Calculations on orthorhombic SnC$_2$O$_6$ [C222] with MACE-MPA-0 (machine-learned potential) (remark: doubtful: it relaxed to a cell whose proportions differ from the given one's by over 8%) yield a volume of 12.2 Å^3/atom.

With AM05, we obtain for Li2TaNbO6 [R-3] a volume of 10.7 Å^3/atom.

With MACE-MPA-0 (machine-learned potential), we obtain for tetragonal VFeN$_2$ [P$\bar{4}$m2] (-3% axial strain in the [100] direction) a volume of 9.7 Å^3/atom.

With PBE, we obtain for tetragonal RuCo$_2$PdSi$_8$ [P4/mmm] a volume of 14.2 Å^3/atom.

Calculations on monoclinic InB$_2$N$_2$Sb [Cm] with PET-OMAD-S (machine-learned potential) yield a volume of 20.8 Å^3/atom.

With LDA, we obtain for trigonal WTiSeTe$_3$ [P3m1] (P = 1 GPa) a volume of 22.7 Å^3/atom.

Calculations on hexagonal YCd$_2$ [P6/mmm] (+4.5% (11$\bar{2}$0) biaxial strain) with PBE yield a volume of 26.1 Å^3/atom. When unstrained YCd2 (P-3m1) is measured, the volume is 24.09 Å³/atom (diffraction).

With r2SCAN, we obtain for cubic LaRu$_4$P$_{12}$ [Im$\bar{3}$] a volume of 15.5 Å^3/atom.

Calculations on fluorite-type nickel disilicide with PBE yield a volume of 13.5 Å^3/atom. In the lab, NiSi2 (Fm-3m) shows a volume of 13.17 Å³/atom (diffraction).

With PBEsol, we obtain for tetragonal CoCu$_2$Al [P4mm] a volume of 11.5 Å^3/atom.

Calculations on Al2BN3 [P3m1] (at 4 GPa) with PBEsol yield a volume of 8.9 Å^3/atom.

With PBEsol, we obtain for willemite-II silicon nitride [I$\bar{4}$3d] (-1.5% (110) biaxial strain) a volume of 9.4 Å^3/atom. As measured, unstrained Si3N4 (P63/m) has a volume of 10.42 Å³/atom (diffraction).

Calculations on tetragonal InGa$_2$Bi$_3$ [I$\bar{4}$m2] with PET-OMAD-S (machine-learned potential) yield a volume of 33.7 Å^3/atom.

Calculations on trigonal SbGa$_4$AlN$_6$ [P3m1] with PET-MAD-S 1.6 (machine-learned potential) yield a volume of 12.2 Å^3/atom.

Calculations on orthorhombic ZrHf$_2$Si$_2$Ge [Cmmm] (P = 15 GPa) with MACE-MPA-0 (machine-learned potential) yield a volume of 16.4 Å^3/atom.

Calculations on hexagonal LaCu$_2$ [P6/mmm] with PBEsol yield a volume of 19.7 Å^3/atom. Experimentally, LaCu2 (P6/mmm) has a volume of 20.81 Å³/atom (diffraction).

With r²SCAN+D3(BJ), we obtain for SeI2 [P42/mnm] a volume of 42.0 Å^3/atom.

Calculations on trigonal AlBN$_2$ [P3m1] (-2% (0001) biaxial strain) with PET-OMAD-S (machine-learned potential) yield a volume of 7.9 Å^3/atom.

With PBE, we obtain for cubic perovskite barium titanate (-3% (001) biaxial strain) a volume of 12.7 Å^3/atom. Experimentally, unstrained BaTiO3 (Pm-3m) has a volume of 13.61 Å³/atom (diffraction).

Calculations on rhombohedral Sb$_2$FeGaO$_6$ [R3] (-1% (0001) biaxial strain) with PBEsol yield a volume of 12.2 Å^3/atom.

Calculations on orthorhombic CoCuGaSb [Pmc2$_1$] with PBEsol yield a volume of 15.1 Å^3/atom.

With PET-OMAD-S (machine-learned potential), we obtain for orthorhombic MoNiCuAl [Pmmm] (-1% (001) biaxial strain) a volume of 12.7 Å^3/atom.

With SevenNet-0 (machine-learned potential), we obtain for La2RuAlO6 [P4/mmm] a volume of 11.9 Å^3/atom.

Calculations on SbFeO3 [R3c] (+1% biaxial strain in the (0001) plane) with PBEsol yield a volume of 12.6 Å^3/atom.